Computed values

PET-OMat-S (machine-learned potential) gives Cu3MoN4 (Pmn21) a heat of formation of 0.29 eV per atom.

r²SCAN gives Zn4MgS3Te2 (Imm2) a lowest q = 0 optical phonon frequency ν_opt (minus sign if imaginary) of 42.22 1/cm.

Stillinger-Weber (force field) predicts that Zn2Cd4S3Se3 (P3m1) (remark: without LO-TO splitting) has a highest optical phonon frequency at Γ of 423 1/cm.

PET-OMat-S (machine-learned potential) gives Ir4YSr (F-43m) a volume of 18.7 Å^3/atom.

vdW-DF-cx predicts that AuPdSc2 (P4/mmm) has a volume of 18.3 Å^3/atom.

MVS gives Ni2LuYSb2 (P-4m2) (1 + 1 superlattice) a hole effective mass (harmonic mean over directions) of 0.251 m_0.

r²SCAN predicts that MoNa2Br6 (R-3) (-4.5% uniaxial strain along [11-20]) has a mean density of states in a window of roughly ±0.2 eV centred on E_F of 0.394 states/eV per atom, a spin polarization P close to the Fermi level of 100 % and a highest spin moment of any atom of 1.684 Bohr magnetons.

HISS predicts that CuPtRuTa (Pmmm) has a calculated energy gap of 0.00 eV.

vdW-DF3-opt2 predicts that PbSnGe2Te6 (P312) has a calculated energy gap of 0.00 eV.

r²SCAN gives BiAlPAs (R3m) a lowest q = 0 optical phonon frequency ν_opt (minus sign if imaginary) of -29.51 1/cm.

r²SCAN gives CsIF6 (R-3) (+2% biaxial strain in the (10-10) plane, other dimensions held) an average nearest-neighbor distance of 2.138 Å, a shortest bond length from F to its first coordination sphere of 1.998 Å and a largest F–ligand distance in the first coordination shell of 2.000 Å.

In the lab, K2PtS2 (Immm) at ambient pressure shows a volume of 23.82 Å³/atom (diffraction). GGA-PBEsol gives K2PtS2 (Cmc21) (at 1 GPa) a volume of 23.7 Å^3/atom.

MS1 predicts that Ni3Co2Cu (P-3m1) has a mean density of states in a window of roughly ±0.2 eV centred on E_F of 0.934 states/eV per atom, a spin polarization P close to the Fermi level of -63.61 % and a highest spin moment of any atom of 2.000 Bohr magnetons.

GGA-PBEsol predicts that CsCO3 (R-3c) has a shear modulus (VRH average) of 3.48 GPa, a Young's modulus (Voigt–Reuss–Hill average) of 9.58 GPa, a c11 of 21.49 GPa, a c12 of 10.23 GPa, a c13 of 10.95 GPa and a c33 of 12.84 GPa.

r²SCAN gives Au3RbSe2 (P-3m1) a heat of formation of -0.51 eV per atom.

GGA-PBEsol gives Ti2Se (P63/mmc) (-2.4% biaxial strain in the (0001) plane) a lowest q = 0 optical phonon frequency ν_opt (minus sign if imaginary) of 96.66 1/cm.